Computed values

B20 CoSi (P213) (+1% uniaxial strain along [001]) was studied in GGA-PBE, where its volume equals 10.9 Å³ per atom. Within PET-OMat-S (machine-learned potential), IrNiGeSi (Pmn21) (remark: without LO-TO splitting) is found to have a top optical phonon of 363 cm⁻¹. 2H-SiC (P63mc, #186) (+1% biaxial strain in the (11-20) plane) was studied in MACE-MPA-0 (machine-learned potential), where its energy relative to the unstrained cell equals 3.453 meV/atom and its mean in-plane stress, positive in tension equals 5.144 GPa. intermetallic FeIr3Sn4 (R3, #146) (+2.4% biaxial strain in the (0001) plane, other dimensions held) was studied in MACE-MPA-0 (machine-learned potential) (remark: not the ground state), where its energy relative to the unstrained cell equals 13.61 meV/atom and its mean in-plane stress, positive in tension equals 4.897 GPa. MgZn3O4 (magnesium zinc oxide) (Cm, #8) was studied in GGA-PBE, where its hole mass (harmonic mean over directions) equals 0.700 m_e. Nb4CN2 (I4/mmm, #139) (-1.5% biaxial strain in the (001) plane) was studied in r²SCAN, where its density of states within about 0.2 eV of the Fermi level equals 0.439 states/eV per atom, its energy relative to the unstrained cell equals 11.81 meV/atom and its mean in-plane stress, positive in tension equals -10.41 GPa. Experiment gives unstrained PtPb (P63/mmc) a volume of 21.49 Å³/atom (diffraction). Within LAK, PtPb (P63/mmc) (+1% biaxial strain in the (10-10) plane) is found to have a volume of 24.5 Å³ per atom. TiPtNi2Si4 (titanium platinum nickel silicide) (Pm, #6) (on the lattice of HfPtNi2Si4) was studied in GGA-PBEsol, where its density of states within about 0.2 eV of the Fermi level equals 0.474 states/eV per atom.